Q: What does DFT (r2SCAN) give for alpha-PbO2-type magnesium fluoride?
A: The B_0 is 102 GPa.
In experiments on MgF2 (Pbcn), the bulk modulus is 69 GPa (α-PbO2 type).

Q: What does DFT (r2SCAN) give for cubic sodium magnesium hydride [No. 227]?
A: The average volume per atom is 12.2 A^3/atom.
As measured, NaMgH3 (Pnma) has a volume of 11.38 Å³/atom (diffraction).

Task: estimate the DFT (r2SCAN) result for tetragonal BaLu₂NiO₅ [No. 127].
Answer: density ρ 9.16 g cm⁻³, E_hull (compound itself excluded from the hull) 29 meV per atom and cohesive energy E_c 6.32 eV/atom

Task: estimate the RPBE result for CoSn-type PtTl (compare: structure).
Answer: V_0 (RPBE) 23.32 A^3/atom and RPBE formation energy -0.090 eV/atom

Q: What does r2SCAN+rVV10 give for tetragonal PbEuTe₂ [No. 123]?
A: The net magnetization is 0.00 Bohr magnetons per atom.

Task: estimate the DFT (r2SCAN) result for tetragonal CaIr₂Si₂ [No. 139].
Answer: density ρ 9.58 g cm⁻³, E_hull (compound itself excluded from the hull) -117 meV per atom, cohesive energy E_c 6.16 eV/atom and density of states at the Fermi level 0.25 per eV per atom

Q: What does VASP (PBEsol) give for GaAs grown in a hydrogen ambient (10^−1 bar, 600 °C, anion share 0.38) with Zn at a doping level of 10^16.4 cm⁻³ and given a post-growth anneal at 400 °C (remark: in holes, at the solubility limit)?
A: The log10 of the doping limit in cm⁻³ is 20.27.

Task: estimate the rev-vdW-DF2 result for Li2Tl2OBr2 [I4/mmm].
Answer: heat of formation -1.20 eV/atom

Q: What does DFT (r2SCAN) give for rhombohedral Ca₃Ni₈Ag [No. 160]?
A: The density ρ is 6.69 g cm⁻³, the E_hull (compound itself excluded from the hull) is 56 meV per atom, the cohesive energy E_c is 3.94 eV/atom and the density of states at the Fermi level is 0.67 per eV per atom.

Q: What does DFT (r2SCAN) give for hexagonal lanthana(112̄2) surface?
A: The surface energy σ is 1.00 J m⁻².

Q: What does r2SCAN+rVV10 give for rhombohedral ordered In₀.₅Ga₀.₅BO₃ [No. 148]?
A: The CBM effective mass is 0.50 m_0.

Q: What does an estimate of Ce³⁺'s light (PBEsol ΔSCF and a learned potential's force constants) give for orthorhombic calcium silicon nitride [No. 19]?
A: The estimated Stokes shift of the Ce³⁺ emission is 0.18 eV and the estimated FWHM of each of the two Ce³⁺ emission bands at 300 K is 176 meV.

Q: What does HSE06+D3 give for rhombohedral Sc₂CO [No. 166]?
A: The average volume per atom is 11.5 A^3/atom.

Task: estimate the DFT (r2SCAN) result for ZrSiS [P4/nmm].
Answer: density ρ 4.90 g cm⁻³, E_hull (compound itself excluded from the hull) -101 meV per atom, cohesive energy E_c 5.79 eV/atom and density of states at the Fermi level 0.12 per eV per atom
Measurements on it find a density of 4.96 g/cm³ (tetragonal, calculated from X-ray cell).

Task: estimate the HSE06 level and multiphonon plus radiative capture, with detailed balance result for the P–Be pair in Al₆Ga₃₀N₃₆.
Answer: temperature of the DLTS peak 642 K

Task: estimate the Quantum ESPRESSO (PBE, charged gate) result for H|Ge1Si1|H at −0.7% strain with 15×10¹² electrons per cm².
Answer: electric-field-induced change in E_g 61 meV, V_g 2.41 V and capacitance-equivalent oxide thickness 1.68 nm

Task: estimate the r2SCAN with broken-symmetry determinants result for 3C-SiC:NV⁻ (Ge+Ge cap, C back, strain (−2, −2, −0.5)%).
Answer: singlet–triplet splitting E(singlet) − E(triplet) 0.11 eV

Q: What does r2SCAN+rVV10 give for tetragonal TlH₄F₅ [No. 88]?
A: The self-trapping energy for holes is 1.70 eV and the depth of the hole polaron level is 3.68 eV.

Task: estimate the VASP (PBE) result for the Cu film deposited at 0.05 ML/s on the Rh(100) substrate held at 310 K.
Answer: activation energy for step descent 0.402 eV, log₁₀ of the island number density in cm⁻² 12.93, uncovered fraction of the seed surface after depositing 1 ML 7.34 % and atoms exchanged into the seed 0.0 %

Task: estimate the DFT (r2SCAN) result for AcZrN2 [R-3m].
Answer: heat of formation -1.55 eV/atom

Task: estimate the DFT (PBE) result for CsAu3 [P-62m].
Answer: net magnetization 0.00 Bohr magnetons per atom

Q: What does DFT (r2SCAN) give for monoclinic Ca₃In₂O₆ [No. 5]?
A: The heat of formation is -2.55 eV/atom.

Task: estimate the r2SCAN+U result for triclinic copper metavanadate [No. 2].
Answer: calculated energy band gap 1.45 eV

Task: estimate the DFT (PBE) result for tetragonal Hg₅In₂Te₈ [No. 119].
Answer: heat of formation -0.24 eV/atom